Calculated properties

| Crystal | Symmetry | System | Functional | Cell volume per atom [Å³ per atom] | measured |
|---|---|---|---|---|---|
| ZnNiSb2S5 | Cm | - | r2SCAN+rVV10 | 22.0 | - |
| BaIn2Se4 | Pnma | - | r2SCAN meta-GGA | 27.2 | - |
| AuWSe3 | P-3m1 | - | r2SCAN+rVV10 | 21.1 | - |
| monoclinic Bi2PdO4 | P21/c, monoclinic | - | r2SCAN+rVV10 | 15.0 | Bi2PdO4 (I4cm): volume 15.69 Å³/atom (diffraction) |
| tetragonal NaRuO2F2 | P-421m, tetragonal | - | r2SCAN meta-GGA | 12.2 | - |
| tetragonal NiGe4 | I4/mmm, tetragonal | - | r2SCAN meta-GGA | 17.1 | - |
| cubic GeTeSe | F-43m, cubic | - | r2SCAN+rVV10 | 25.3 | - |
| monoclinic BaFe2TiO6 | C2, monoclinic | - | r2SCAN+U | 11.9 | - |
| monoclinic AgCuGeSe3 | Cc, monoclinic | no spin | r2SCAN+rVV10 | 23.1 | - |
| cubic LiMnGe | F-43m, cubic | - | r2SCAN meta-GGA | 17.9 | - |
| trigonal BaYO(BO3) | P3121, trigonal | - | r2SCAN meta-GGA | 14.6 | - |
| Bi2NiTcO6 | R3 | - | r2SCAN+rVV10 | 12.4 | - |
| NiAs-type VTe | - | - | r2SCAN+rVV10 | 22.5 | volume 20.61 Å³/atom (diffraction) |
| ScIn5S4 | P-3 | - | r2SCAN+rVV10 | 25.9 | - |
| orthorhombic Er2Ga3N5 | Pmn21, orthorhombic | no spin | r2SCAN meta-GGA | 12.5 | - |
| Ti6Fe7Zn5 | P-3m1 | - | r2SCAN meta-GGA | 13.8 | - |